Pb7Br2F12 (P-6): theory against experiment

Volume
- calculated, r²SCAN: 17.71 Å³/atom
- lab: 17.79 Å³/atom (293 K, diffraction)

Lattice constant c
- calculated, r²SCAN: 4.01 Å
- lab: 4.022 Å (293 K, diffraction)

Lattice constant a
- calculated, r²SCAN: 10.35 Å
- lab: 10.356 Å (293 K, diffraction)